AgO (C2/c): theory against experiment

Volume: calculated: MACE-MPA-0 (machine-learned potential) 15.95 Å³/atom; GGA-PBEsol 14.67 Å³/atom; r²SCAN 14.83 Å³/atom | expt.: 13.33 Å³/atom (diffraction); 13.31 Å³/atom (diffraction)